Calculations on D019 Fe3Ga [P63/mmc] (+1.6% biaxial strain in the (10-10) plane, other dimensions held) with MS-B86bl yield an average DOS within approximately ±0.2 eV of the Fermi level of 0.586 states/eV per atom, a spin polarisation in the vicinity of the Fermi level of -41.06 %, a maximum local spin moment of 2.447 μB, an energy relative to the unstrained structure of 6.458 meV atom⁻¹ and a mean biaxial stress (tension positive) of 4.757 GPa. Experimentally, unstrained Fe3Ga (Fm-3m) has an ordered moment of 2.5 μB (for Fe).